Calculations on Mn₁₄FeMoN₁₆ (space group I4/mmm) with a learned potential, on a structure that the potential relaxed and DFT didn't yield a volume by a learned potential, on a structure that it relaxed and DFT didn't of 9.22 Å³ per atom, a formation energy by a learned potential, on a structure that it relaxed and DFT didn't of -0.306 eV per atom and an energy above rivals by a learned potential, on a structure that it relaxed and DFT didn't of 47 meV per atom.

Calculations on rock-salt manganese(II) telluride (space group Fm3̄m) with r²SCAN+rVV10 yield an electrons' distance to the next band at their edge of 0.52 eV, a holes' least distance to the next band, among the states near their edge of 0.00 eV, a hole mass in the lightest direction of 0.28 mₑ, a hole mass in the heaviest direction of 0.28 mₑ, a distance from the holes' edge to the other spin's of 0.00 eV and a holes' distance to the next band at their edge of 0.00 eV. When MnTe (hexagonal, P63/mmc) is measured, the hole mass is 0.35 m_e (single crystal, 2.5e+17 carriers per cm³, 100 K, p-type, from thermopower and resistivity).

Calculations on Pd₂Th₅O₁₂ (space group Cmmm) with r²SCAN yield a volume of 14.2 Å³ per atom.

Calculations on Na₂La₂Cu(BO₃)₃ (space group Amm2) with r²SCAN yield a volume of 12.5 Å³ per atom.

Calculations on Nb₂O₅ (niobia) (space group Pmmn) with rev-vdW-DF2 yield a formation energy of -2.79 eV per atom. In experiments on Nb2O5 (phase not stated), the formation enthalpy is -1896.5 kJ/mol.

With the study of a defect (r²SCAN, against HSE06's band edges), we obtain for interstitial H in Be2Ge2SbAs3 (space group C2) a defect's formation energy in mid-gap, under the growth that favours it of 2.09 eV.

With HSE, we obtain for Zn₂TiO₄ (dizinc titanate) (space group Pnma) a formation energy of -2.21 eV per atom. Experiment gives Zn2TiO4 (alloy, Fd-3m) a formation enthalpy of -1652 kJ/mol (298.15 K, critical compilation of thermochemical measurements).

With r²SCAN+rVV10, we obtain for Hf₃Sn₂S₈ (space group Pbam) a bulk modulus of 24 GPa.

Calculations on PrCdPSe (space group P3m1) with r²SCAN+rVV10 yield a formation energy of -1.24 eV per atom.

Calculations on Ba₃HfO₅ (space group P4/nmm) with r²SCAN yield a volume of 19.0 Å³ per atom.

Calculations on InPaN₂ (space group R3m) with HSE yield a computed least direct gap of 1.68 eV and a computed band gap with spin-orbit coupling of 1.55 eV.

With a learned potential, in random cells that it relaxed and DFT didn't, we obtain for KTiTaO₅ (space group Pnma) (pair: Ta Ti) an ordering energy by a learned potential, in cells that it relaxed and DFT didn't of 15 meV per atom.

With HSE, we obtain for ZrTe₂O₈ (space group P2/c) a computed band gap of 4.34 eV.

Calculations on NaAc₃GeS₃ (space group Pm3̄m) with r²SCAN yield a bulk modulus of 57 GPa.

With r²SCAN+rVV10, we obtain for BaZn₂Sb₂ (space group Pnma) a net magnetic moment of 0.00 μB per atom.

Calculations on the (100) facet of Cr₂Mo₃O₁₂ (chromium(III) molybdate) (space group C2/c) with r²SCAN+U yield an adsorption energy of H2O on a metal or metalloid ion of -1.47 eV, an adsorption energy of NH3 on a metal or metalloid ion of -1.67 eV and an adsorption energy of H2O on a metal or metalloid ion less that of NH3 of 0.19 eV.

Calculations on Sr₃NiCu₂ (space group C2/m) with r²SCAN yield a volume of 27.4 Å³ per atom.

Calculations on the (021) facet of ScTiO₃ (space group Pnma) with r²SCAN yield a work function of 3.11 eV.

With r²SCAN, we obtain for Zr₆Al₂N (space group Fm3̄m) a formation energy of -0.64 eV per atom.

With r²SCAN+rVV10, we obtain for In2ONF (space group Ibca) a bulk modulus of 147 GPa.

Calculations on SmOsGe (space group I4/mmm) (elements: metals) with r²SCAN yield an energy of the cheapest swap of two unlike atoms of 3.16 eV.

With r²SCAN, we obtain for La₁₁YRu₃₆Si₂₃C (space group Amm2) a states at Fermi level of 0.29 per eV per atom.

With r²SCAN, we obtain for Nb₃GaSi₅ (space group P3₁21) a density of 6.07 g/cm³, an energy above competing phases of 26 meV/atom, a cohesive energy of 5.54 eV/atom and a states at Fermi level of 0.21 per eV per atom.

With HSE, we obtain for Ag₂S (silver(I) sulfide) (space group P4₃2₁2) a computed band gap of 0.36 eV. Measurements on Ag2S (α) find a band gap of 0.9 eV (bulk, approximate).